First-principles data

1. TiSi$_2$C$_3$ (I$\bar{4}$m2, no. 119), +2% equibiaxial strain in (001): HSEsol calculated minimum direct band gap 1.661 eV
2. cubic perovskite KZnF$_3$: HSE06@PBE calculated minimum direct band gap 7.902 eV
3. SrGaSiH (P3m1, no. 156): HSE06 calculated minimum direct band gap 1.724 eV
4. CdZnTe2 (P-4m2): PBEsol calculated minimum direct band gap 0.826 eV
5. KLiSe (P4/nmm, no. 129): mBJ calculated minimum direct band gap 4.538 eV
6. KSnSb (P6$_3$mc, no. 186): r²SCAN calculated minimum direct band gap 0.663 eV
7. Sc$_2$GaN$_3$ (I4/mmm, no. 139): PBEsol0 calculated minimum direct band gap 2.210 eV
8. wurtzite BP, pressure: 1.5 GPa: PBEsol calculated minimum direct band gap 2.686 eV; vs measured: BP (F-43m): smallest direct gap 4.25 eV (film, photo- and electroreflectance)
9. w-BN: RPBE calculated minimum direct band gap 8.317 eV; vs measured: BN (hexagonal (h-BN), P63/mmc): smallest direct gap 6.45 eV (film, doped, 300 K, photocurrent excitation spectroscopy)
10. GaBNP (P3m1, no. 156), +3.6% biaxial strain in (0001), no Poisson relaxation: AM05 calculated minimum direct band gap 0.254 eV
11. β-HGaO2 (Pmn21): HSE06 calculated minimum direct band gap 5.280 eV; vs measured: HGaO2 (α, orthorhombic, Pnma): optical gap 5.27 eV (direct allowed, sol-gel film on quartz annealed at 300 C, UV-VIS absorption)
12. CuAu-ordered GaP$_{0.5}$As$_{0.5}$: PBE+D3 (remark: doubtful) calculated minimum direct band gap 1.004 eV; vs measured: GaP0.5As0.5 (alloy, F-43m): smallest direct gap 2.04 eV (polycrystal, 1e+17 carriers per cm³, 300 K, electroreflectance)